Computed values

## SiC (silicon carbide) [Pmma, no. 51], at p = 2 GPa
GFN1-xTB (tight binding) results
remark: doubtful: it relaxed to a cell whose proportions differ from the given one's by over 8%
density of states within about 0.2 eV of the Fermi level: 0.167 states/eV per atom
mean Fermi velocity: 7.202 10⁵ m/s

## LaRu3Pb2 [P6/mmm, no. 191], at p = 3 GPa
PBE results
density of states within about 0.2 eV of the Fermi level: 1.061 states/eV per atom
spin polarisation near the Fermi level: -14.69 %
largest spin moment on one atom: 0.254 μB

## HfTaNbC3 [P3m1, no. 156], -1% uniaxial strain parallel to [0001]
PBEsol results
density of states within about 0.2 eV of the Fermi level: 0.273 states/eV per atom

## BaPb [Cmcm, no. 63]
rSCAN results
density of states within about 0.2 eV of the Fermi level: 0.356 states/eV per atom

## epsilon-triiron nitride, (11-20)-plane biaxial strain: +2%, cell clamped out of plane
PBEsol results
density of states within about 0.2 eV of the Fermi level: 0.836 states/eV per atom
spin polarisation near the Fermi level: -42.39 %
largest spin moment on one atom: 2.067 μB
mean in-plane stress, positive in tension: 9.435 GPa
observed: unstrained Fe3N (P6322): ordered moment = 2.2 μB (powder, for Fe, 4.2 K, time-of-flight neutron diffraction)

## BiInO2Te [I4mm, no. 107]
PBE+D4 results
density of states within about 0.2 eV of the Fermi level: 0.191 states/eV per atom

## ZrSnTe4, nanosheet, uniaxial strain of +0.8% parallel to the shortest primitive vector
PBE results
density of states within about 0.2 eV of the Fermi level: 0.311 states/eV per atom
energy relative to the unstrained cell: 0.315 meV/atom
uniaxial stress, positive in tension: 0.333 N/m

## Pd5CdAs [P4/mmm, no. 123]
r2SCAN results
density of states within about 0.2 eV of the Fermi level: 0.319 states/eV per atom

## IrCu6Al [R-3m, no. 166]
LAK results
density of states within about 0.2 eV of the Fermi level: 0.482 states/eV per atom

## SnSi4C [P3m1, no. 156], (0001)-plane biaxial strain: +1.6%, cell clamped out of plane
SCAN results
density of states within about 0.2 eV of the Fermi level: 0.143 states/eV per atom

## AsGaAlP3 [P3m1, no. 156], lattice parameters set to InGaAlP3 values
PBEsol results
density of states within about 0.2 eV of the Fermi level: 0.266 states/eV per atom

## ReRu9 [P-6m2, no. 187], -1% equibiaxial strain in (0001)
LDA results
density of states within about 0.2 eV of the Fermi level: 0.770 states/eV per atom
energy relative to the unstrained cell: 7.433 meV/atom
mean in-plane stress, positive in tension: -8.261 GPa

## Ag2MnSnS4 [I-42m, no. 121]
LDA results
remark: doubtful
density of states within about 0.2 eV of the Fermi level: 0.147 states/eV per atom
spin polarisation near the Fermi level: 26.59 %

## ZrTaC2 [R-3m, no. 166]
revTPSS results
density of states within about 0.2 eV of the Fermi level: 0.284 states/eV per atom
mean Fermi velocity: 7.255 10⁵ m/s

## face-centered cubic iridium
LDA results
density of states within about 0.2 eV of the Fermi level: 0.884 states/eV per atom
mean Fermi velocity: 8.159 10⁵ m/s

## breithauptite (nickel antimonide) [P63/mmc, no. 194], P63/mmc before relaxation
r2SCAN results
density of states within about 0.2 eV of the Fermi level: 0.453 states/eV per atom
mean Fermi velocity: 6.589 10⁵ m/s

## awaruite (FeNi3), +2% equibiaxial strain in (001)
PBE results
density of states within about 0.2 eV of the Fermi level: 0.750 states/eV per atom
spin polarisation near the Fermi level: -58.77 %
largest spin moment on one atom: 2.885 μB
observed: unstrained FeNi3 (Cu3Au type, Pm-3m): ordered moment = 2.97 μB (for Fe, ordered, neutron diffraction)

## NiFe [P4/nmm, no. 129], -2% equibiaxial strain in (110)
r2SCAN results
density of states within about 0.2 eV of the Fermi level: 0.872 states/eV per atom
mean Fermi velocity: 3.221 10⁵ m/s
spin polarisation near the Fermi level: -67.28 %
largest spin moment on one atom: 2.838 μB
observed: unstrained NiFe (alloy, Fm-3m): ordered moment = 2.6 μB (for Fe, neutron diffuse scattering)

## WPtPd [Imm2, no. 44], -3.6% equibiaxial strain in (001)
optB88-vdW results
density of states within about 0.2 eV of the Fermi level: 0.532 states/eV per atom
mean Fermi velocity: 5.247 10⁵ m/s

## Mo2GaC [P63/mmc, no. 194], lattice parameters set to Nb2GaC values
LDA results
density of states within about 0.2 eV of the Fermi level: 0.664 states/eV per atom

## Sn5Ge3 [Cm], +3% uniaxial strain along [010]
PBEsol results
density of states within about 0.2 eV of the Fermi level: 0.103 states/eV per atom
energy relative to the unstrained cell: 5.592 meV/atom
uniaxial stress, positive in tension: 2.008 GPa

## YGa3N4 [Cmmm, no. 65]
LDA results
remark: doubtful
density of states within about 0.2 eV of the Fermi level: 0.072 states/eV per atom

## IrAuCd4Al2 [R3m, no. 160]
PBEsol results
density of states within about 0.2 eV of the Fermi level: 0.361 states/eV per atom

## hcp Zn [P63/mmc], at 8 GPa
vdW-DF-cx results
density of states within about 0.2 eV of the Fermi level: 0.168 states/eV per atom
mean Fermi velocity: 14.60 10⁵ m/s